Simulation summary

MnRuAs (space group P-62m) by PBE → density 8.624 g/cm³, mean distance to the nearest neighbour 2.522 Å, lattice constant a 6.529 Å, lattice constant c 3.614 Å, mean distance from Ru to its 4 nearest neighbours 2.465 Å [observed: a = 6.518, c = 3.619 Å]
IrCuAl4 (space group I422), Ga substituting for Ir, 1 in 4 by PBE → substitution energy 2.37 eV
ordered Sn0.5Ge0.3Si0.2 (space group R3m) by GFN1-xTB (tight binding) → elastic constant C44 14.71 GPa, Poisson's ratio (Hill average) 0.337, Vickers hardness (empirical estimate) 2.927 GPa
Mg2SnS3 (space group P-3m1), (10-10) facet, t_film = 6.6 Å by r²SCAN → ionization potential 6.01 eV
MoP2 (space group P63/mmc), V substituting for Mo, 1 in 8 by PBE → lattice constant a 3.347 Å, lattice constant c 10.14 Å, mean distance from the doped site to its 6 nearest neighbours 2.370 Å, change in volume per atom -1.062 %
TaNb5W6 (space group Cm) by PBE → density 14.26 g/cm³, mean distance to the nearest neighbour 2.762 Å, lattice constant a 6.451 Å, lattice constant b 9.186 Å, lattice constant c 7.058 Å, β of the conventional cell 103.2 °
Zr3TiSe8 (space group Pmm2) by PET-OMat-S+D3(BJ) (machine-learned potential) → energy of formation -1.13 eV per atom
WTi3Si4 (space group Pmm2), neutral Si-on-Ti antisite (site 3 of 3), under -0.5% of biaxial strain in the (001) plane ({10-10} on the underlying hexagonal axes), 32-atom cell by PBE → density of states within about 0.4 eV of the Fermi level 0.564 states/eV per atom
willemite-II trisilicon tetranitride, neutral point defect V(Si), 28-atom host supercell, Si-rich regime by RPBE (remark: doubtful: it includes the strain energy of another functional's geometry) → defect formation energy 9.52 eV
BiPd (space group P6_3/mmc) by PET-MAD-S 1.6 (machine-learned potential) → volume 22.6 Å³ per atom [observed: volume 22.04 Å³/atom (diffraction)]
RuNiGeSi (space group P2_1), (001) facet, t_film = 14.1 Å by PET-OMat-S (machine-learned potential) → surface energy 1.49 J/m²
CaH2O2 (space group P-3m1) by PBE+D3(BJ) → volume 10.6 Å³ per atom [observed: volume 11.04 Å³/atom (diffraction)]
ZrSn3Se8 (space group P-3m1), I substituting for Se (next to 3 Sn), 6.25% I by r²SCAN+D3(BJ) → lattice constant a 7.709 Å, lattice constant c 6.329 Å, mean distance from the doped site to its 3 nearest neighbours 3.048 Å, change in volume per atom 3.530 %
MgAl2Si2 (space group P-3m1) by PBEsol → energy of formation -0.01 eV per atom
Sn2SiGe3 (space group Cmc2_1) by r²SCAN → energy of formation 0.05 eV per atom
Fe2CoPd (space group P4/mmm), (110) surface, 3.9 Å film by PBE (remark: doubtful) → spin polarisation near the Fermi level -63.19 %
BaGa2Au3 (space group P-3m1) by LDA → density of states within about 0.4 eV of the Fermi level 0.407 states/eV per atom
B2NP (space group R3m), (11-20) facet, t_film = 8.7 Å by r²SCAN → theoretical band gap 0.56 eV
Co4NiSi10 (space group C2/m), neutral point defect Ni(Si) (site 1 of 5), supercell size: 45 atoms by LDA → mean outward shift of the defect site's first shell of neighbours -0.010 Å, largest shift of a host atom 0.024 Å
GeSc2Se2Te2 (space group R3m), point defect Br(Se) (3-fold site), 1 in every 8 substituted by r²SCAN (remark: doubtful: it includes the strain energy of another functional's geometry) → substitution energy 0.01 eV
CuGaSSe (space group P3m1), (11-20) facet, t_film = 3.9 Å by PET-OMAD-S (machine-learned potential) → surface energy 0.21 J/m²
NbW (space group Cmmm), (010) facet, t_film = 11.4 Å by PBEsol → density of states within about 0.2 eV of the Fermi level 0.878 states/eV per atom
Sn3SSe5 (space group P3m1), point defect Cl(S), 1 in every 4 substituted by PBE+D3(BJ) → lattice constant a 3.818 Å, lattice constant c 18.08 Å, mean distance from the doped site to its 3 nearest neighbours 2.804 Å, change in volume per atom 0.604 %
zinc blende aluminum monophosphide, neutral point defect V(Al), supercell size: 54 atoms by B3LYP → net spin moment of the cell 3 μB, largest spin moment on one atom 0.298 μB
In2GaAlO6 (space group P-6m2), neutral In vacancy, 30-atom cell, from the pure elements by SCAN (remark: doubtful: it includes the strain energy of another functional's geometry) → defect formation energy 9.65 eV
TiW (space group Cmmm), (100) facet, t_film = 6.3 Å by r²SCAN → work function 3.79 eV
TiNbGe2 (space group Cmmm), (010) facet, t_film = 9.4 Å by RPBE → work function 3.36 eV
GaSn, (100) film, about 11 Å thick, with Si for the outermost Sn by PBE → mean distance to the nearest neighbour 2.722 Å, height between the outermost atoms 7.725 Å, distance from a replaced site to the nearest atom of the rest of the film 2.605 Å
RhCuF8 (space group Imm2) by r²SCAN+rVV10 (remark: doubtful: the gap is so narrow that the bands may be inverted) → hole mass (harmonic mean over directions) 2.671 m_e
Ga5AlP3As3 (space group Pm), point defect Bi(As) (site 2 of 3), 1 in every 6 substituted by r²SCAN → substitution energy 1.72 eV
TaMoN2 (space group P-3m1), (10-10) surface, 7.5 Å film by SevenNet-l3i5 (machine-learned potential) → surface energy 1.29 J/m²
3R-WS2 (space group R3m), sheet, 2 layers by HSE06@PBE (remark: doubtful) → ionization potential 5.41 eV [observed: WS2 (R3m): ionisation energy 5.74 eV (film, 1 layer)]